DFT results

| compound | symmetry | case | experiment | method | average volume per atom [Å³ per atom] |
|---|---|---|---|---|---|
| MgTa2B6 | P6/mmm | - | - | PBE | 9.2 |
| NaCs₂As₇ | P2₁, #4 | - | NaCs2As7 (P21/c): volume = 32.60 Å³/atom (200 K, diffraction) | r2SCAN+rVV10 | 32.5 |
| Cs4Ge9 | I4mm | - | - | r²SCAN | 37.0 |
| Cu₂TlTe₂ | I4/mmm, #139 | - | - | r2SCAN+rVV10 | 24.3 |
| MgB₂H₂ | P3̄m1, #164 | - | - | PBE | 6.9 |
| Zn₃LaP₃ | R3m, #160 | - | - | r2SCAN+rVV10 | 20.2 |
| Fe₂BaS₃ | Amm2, #38 | - | Fe2BaS3 (Cmcm): volume = 21.70 Å³/atom (diffraction) | r²SCAN | 22.4 |
| CeB₆ | Pm3̄m, #221 | no spin | CeB6 (Pm-3m): volume = 10.16 Å³/atom (338 K, diffraction) | r²SCAN | 9.9 |